DFT results

- CaPbSn2O6 (#25), at 3 GPa: DFT-r2SCAN longest distance from O to its first shell of neighbours 2.094 Å, change in volume -1.927 %
- LiSeAsS (#8): PET-OMat-S (machine-learned potential) (remark: without LO-TO splitting) highest zone-center phonon 396 cm-1
- Mg4SSe3 (#25): r²SCAN+rVV10 formation energy -1.5 eV/atom
- Cr7Ir (#123): SevenNet-0 (machine-learned potential) volume 12 Å³/atom
- SrCoIn (#62): DFT-HSE06 elastic Debye temperature 219.6 K
- NbAl4 (#87): DFT-PBEsol volume 16 Å³/atom
- CuCd2InSe4 (#121): DFT-HSE06 computed band gap 1.1 eV [measured: CuCd2InSe4 (alloy, F-43m): band gap 1.05 eV]
- Cu2Sc4AsPSe4 (#21): DFT-r2SCAN density 4.001 g/cm³, mean distance to the nearest neighbour 2.511 Å, lattice constant a 5.922 Å, lattice constant b 17.24 Å, lattice constant c 5.925 Å, mean distance from the Sc site to its 4 nearest neighbours 2.588 Å
- YZnPS (R-3m): DFT (LDA) hole mass (harmonic mean over directions) 0.289 m_e
- Y3GaAl3P7 (#160): DFT-HSE06 formation energy -0.8 eV/atom
- Sr2IrAl2 (C2/m): DFT-r2SCAN formation energy -0.5 eV/atom
- Na2PtC6N6 (#162), +0.5% biaxial strain in the (0001) plane: DFT-r2SCAN volume 17 Å³/atom
- Hf5Os4Co (#123): BLYP (remark: doubtful: it includes the strain energy of another functional's geometry) formation energy -0.6 eV/atom
- TiSn3SSe7 (#156), at 3 GPa: HSE06+D3(BJ) computed band gap 0.4 eV
- B27 titanium monosilicide, +3% shear strain between [010] and [001]: DFT-r2SCAN computed band gap 0.0 eV [measured: unstrained TiSi (Pnma): band gap 0 eV (metallic, no gap)]
- Zn5SeTe4 (#8), +2% uniaxial strain along [001]: DFT-r2SCAN hole mass (harmonic mean over directions) 0.244 m_e, energy relative to the unstrained cell 2.794 meV/atom, uniaxial stress, positive in tension 1.709 GPa
- Hg3Zn5S5Se3 (P3m1): SOGGA formation energy -0.5 eV/atom
- Rb2MnH4 (I4/mmm), on the lattice of Rb2MgH4: DFT-HSE06 (remark: doubtful) computed band gap 1.5 eV
- cubic perovskite barium stannate, at 2 GPa: vdW-DF2 longitudinal speed of sound in a polycrystal 6.030 km/s, transverse speed of sound in a polycrystal 3.590 km/s, elastic Debye temperature 478.1 K [measured: BaSnO3 (Pm-3m) at ambient pressure: longitudinal speed of sound 6373 m/s, or 6.373 km/s (ceramic, 95% dense, ultrasonic pulse-echo), transverse speed of sound 3.814 km/s (polycrystal, 95% dense, ultrasonic pulse-echo); BaSnO3 (cubic, Pm-3m) at ambient pressure: Debye temperature 522 K (ceramic, from elastic constants, about 95% dense, ultrasonic pulse-echo)]
- Pd6Ag2B (#225): WC volume 14 Å³/atom
- Cd2Zn4SSe5 (#8): DFT-HSE06 computed band gap 2.1 eV
- Zn2OCl2 (#70): DFT-r2SCAN volume 17 Å³/atom
- ZrPt2S6 (#12): HSE06+D3 lattice constant a 13.39 Å, lattice constant b 3.566 Å, lattice constant c 7.967 Å, density 6.118 g/cm³, mean distance to the nearest neighbour 2.398 Å, β of the conventional cell 106.0 °
- FeIr3Pd3 (Cm): DFT-PBEsol (remark: not the ground state) density of states within about 0.2 eV of the Fermi level 1.196 states/eV per atom, spin polarisation near the Fermi level -0.20 %, largest spin moment on one atom 2.844 μB